ramsdellite MnO2, ε_biax = +1.5% in the (001) plane by PBE → lattice constant a 9.431 Å, lattice constant b 2.913 Å, lattice constant c 4.504 Å, density 4.666 g/cm³, mean distance to the nearest neighbour 1.899 Å, shortest distance from O to its first shell of neighbours 1.890 Å; vs measured: MnO2 (Pnma): a = 9.323, b = 2.848, c = 4.453 Å (diffraction, on the paper's own axes); unstrained MnO2 (ramsdellite, Pnma): density = 4.83 g/cm³ (measured specific gravity)
TiCo intermetallic (P-6m2) by PBEsol → density of states within about 0.2 eV of the Fermi level 1.337 states/eV per atom, mean Fermi velocity 2.237 10⁵ m/s